Formula; Space group; Case; Method; Remark; Result; experimental value
ScZrGe4; F-43m; -; r2SCAN; -; "crystal density 6.373 g/cm³; mean nearest-neighbour distance 2.846 Å; lattice constant a 7.633 Å; average Ge-site bond length (6 nearest neighbors) 2.699 Å"; -
Tl2ThSnS4; P2/m; -; HISS+SOC; doubtful; reciprocal of the direction-averaged inverse hole effective mass 0.294 m_e; -
NbCuNi6; Cmmm; -; SevenNet-l3i5 (machine-learned potential); -; "S-wave velocity of the polycrystalline material 2.662 km s⁻¹; Debye temperature from elastic constants 393.0 K"; -
SnGe3; Cmcm; -; GFN1-xTB (tight binding); -; cell volume per atom 26 Å³ per atom; -
BaLaIr; P3m1; -; SOGGA; -; E_form -0.3 eV per atom; -
YGa4ScN6; P3m1; -; PBEsol; doubtful: the cell is unstable against strain in DFT; "C11 260.3 GPa; C12 103.3 GPa; C13 97.29 GPa; C33 301.6 GPa; C44 -36.13 GPa"; -
Ba2Br5; Ibam; (001) biaxial strain, ε = -0.75%; PBEsol; without LO-TO splitting; highest phonon wavenumber at q = 0 (without LO–TO splitting) 153 cm-1; -
KAgC2; P4/mmm; (110) biaxial strain, ε = -1.5%; HSE06; -; wavenumber of the lowest-lying optical phonon at the Brillouin zone centre (negative if imaginary) 66.83 cm-1; -
ilmenite sodium niobate; -; -; vdW-DF2; -; cell volume per atom 14 Å³ per atom; volume 12.83 Å³/atom (diffraction)
Na2LiAs9; C2/m; -; PBEsol+D3(BJ)-ATM; -; cell volume per atom 20 Å³ per atom; -
CdZn5S6; P-4m2; -; PBEsol; -; computed direct gap Eg,dir 1.774 eV; -
Na2In2Se3Te; C2; -; PBEsol; -; largest normal-mode wavenumber at the simulation cell's Brillouin-zone center 210.9 cm-1; -
AgAlCl4; I-4; -; r2SCAN; -; wavenumber of the lowest-lying optical phonon at the Brillouin zone centre (negative if imaginary) 33.04 cm-1; -
CuPtF6; R-3; -; r²SCAN+rVV10; -; E_form -1.7 eV per atom; -
Ta2Nb2Co4Si3Ge; I-42m; -; HSE06; -; cell volume per atom 15 Å³ per atom; -
CuHg2ScSe4; I-4; -; SevenNet-l3i5 (machine-learned potential); -; "C44 16.54 GPa; ν (Hill average) 0.379; longitudinal sound velocity vl (polycrystalline) 3.154 km s⁻¹; S-wave velocity of the polycrystalline material 1.394 km s⁻¹; Debye temperature from elastic constants 154.6 K"; -
Cu2SnSiO6; Pmm2; +2.25% shear deformation between [100] and [010]; HISS; not the ground state; wavenumber of the lowest-lying optical phonon at the Brillouin zone centre (negative if imaginary) 27.42 cm-1; -
ScRhZn2; I4/mmm; constrained to the ScRhCu2 lattice; r2SCAN; -; "mean nearest-neighbour distance 2.599 Å; average Zn-site bond length (12 nearest neighbors) 2.708 Å"; -
TiNbWRu; Pmmm; -; TM; -; cell volume per atom 16 Å³ per atom; -
ZnInNO; Pmc21; -; PBEsol; without LO-TO splitting; highest phonon wavenumber at q = 0 (without LO–TO splitting) 595 cm-1; -
CsK2Tl3I6; Cm; -; r2SCAN; -; "largest normal-mode wavenumber at the simulation cell's Brillouin-zone center 102.1 cm-1; ΔE_mix vs. R3m KTlI2 and R3m CsTlI2 3.618 meV atom⁻¹"; -
Sb3Te2; R-3m; -; HSE06; -; computed band gap 0.0 eV; -
Ag3Al5; P4mm; -; r²SCAN+SOC; -; density of states within about 0.2 eV of the Fermi energy 0.257 states/eV per atom; -
B2 CoGa; Pm-3m; -; MS-PBEl; -; cell volume per atom 12 Å³ per atom; volume 11.98 Å³/atom (diffraction)
SrBaNBr; R-3m; -; PBEsol; -; E_form -1.4 eV per atom; -
C2Cl4S2; P21/c; -; r²SCAN+D3(BJ); -; "shortest S nearest-neighbour distance 1.820 Å; longest S–X distance (X = first-shell neighbor) 1.821 Å"; -
NaGaTe2; P-3m1; -; HSE06; -; computed band gap 0.4 eV; -
BaZrPt; P4/nmm; -; MACE-MPA-0 (machine-learned potential); -; wavenumber of the lowest-lying optical phonon at the Brillouin zone centre (negative if imaginary) 43.14 cm-1; -
TiW2; Fd-3m; -; AM05; -; "density of states within about 0.2 eV of the Fermi energy 0.431 states/eV per atom; relative total energy (P-3m1 phase taken as zero) 118.1 meV atom⁻¹"; -
SrPbBr3Cl; Pmm2; -; PBEsol; -; largest normal-mode wavenumber at the simulation cell's Brillouin-zone center 162.5 cm-1; -
MgCd4O5; I-4; -; HSE06; -; E_form -1.3 eV per atom; -
SrLuAgSe3; Cmcm; -; PBEsol; -; "Debye temperature from elastic constants 202.2 K; reciprocal of the direction-averaged inverse hole effective mass 0.342 m_e"; -